compound & symmetry & case & theory & remark & result & lab value \\
\hline
CsLaO2 & P63/mmc & - & HSE06 & - & calculated band gap 4.3 eV & - \\
Li2ZnC6As & P-6m2, #187 & - & r2SCAN & - & net moment 0.0 μB/atom & - \\
(010) Pa3Pt surface & Pnma, #62 & - & r2SCAN & - & surface energy 1.6 J/m2 & - \\
CrTi2O6 & I41/amd, #141 & - & r2SCAN & - & volume 11 Å³/atom & - \\
ZrCoAl5 & P4/mmm, #123 & - & r2SCAN & - & shear modulus 88 GPa; Young's modulus 212 GPa & - \\
ordered Mg0.75Cd0.125Zn0.125O & Fm-3m, #225 & - & HSE06 & - & calculated band gap 3.5 eV & - \\
MnTi3O8 & P2/m, #10 & - & r²SCAN+U & - & net moment 0.0 μB/atom & - \\
La3CuO3Se2 & P4/nmm, #129 & - & r2SCAN & - & volume 20 Å³/atom & - \\
Hf3InPbB4 & P3m1, #156 & - & r2SCAN & - & energy of formation -0.7 eV/atom & - \\
Ni7PtGa16S32 & Cm, #8 & - & HSE06 & - & calculated band gap 1.3 eV & - \\
SrHfO3 & Pnma & - & r2SCAN & - & calculated band gap 4.8 eV & SrHfO3 (Pnma): band gap 6.1 eV (film, spectroscopic ellipsometry) \\
WCrCo2B2 & Pmn21, #31 & - & r2SCAN & - & calculated band gap 0.0 eV & - \\
HgGa2O4 & Fd-3m & - & HSE06 & - & calculated least direct gap 2.18 eV; calculated band gap with spin-orbit coupling 2.10 eV & - \\
(210) MgBeI4 surface & I222, #23 & - & r²SCAN+rVV10 & - & surface energy 0.1 J/m2 & - \\
BeSiAs2 & Pmc21, #26 & - & HSE06 & - & calculated band gap 1.2 eV & - \\
ordered Ge0.75Si0.25O2 & Cmmm, #65 & interstitial hydrogen & the study of a defect (r²SCAN, against HSE06's band edges) & - & defect's formation energy in mid-gap, under the growth that favours it 0.88 eV & - \\
Li8P2Se & Immm & - & HSE06 & - & volume 14 Å³/atom & - \\
(133) NiPt6Al2 surface & Fmmm, #69 & - & r2SCAN & - & surface energy 1.7 J/m2 & - \\
(10-11) Mg3ZrS4 surface & P63/mmc, #194 & - & r2SCAN & may be polar & surface energy 1.1 J/m2 & - \\
(001) CsRbGdLuO4 surface & P2/m, #10 & - & r²SCAN+rVV10 & - & ionization energy 1.6 eV & - \\
(001) P2O3 surface & P21, #4 & - & r²SCAN+rVV10 & - & surface energy 0.1 J/m2 & - \\
BaThS3 & Cmcm, #63 & sulfur vacancy defect & the study of a defect in HSE06 (on r²SCAN's structures) & - & distance of the anion vacancy's deepest level from a band edge, by HSE06 0.32 eV & - \\
BiScS3 & R-3, #148 & - & HSE06+D3 & - & calculated least direct gap 2.48 eV; calculated band gap with spin-orbit coupling 1.54 eV; density 5.03 g/cm³; energy above competing phases 72 meV/atom & - \\
Al2Te3 & I-42d & - & r2SCAN & - & energy of formation -0.5 eV/atom & Al2Te3 (phase not stated): formation enthalpy -78 kcal/mol (298 K, combustion microbomb calorimetry) \\